NaTa3N5 (Cmcm): theory against experiment

Volume: calculated: PBEsol 11.62 Å³/atom; PBE 11.96 Å³/atom; r2SCAN 11.76 Å³/atom | experiment: 11.69 Å³/atom (diffraction)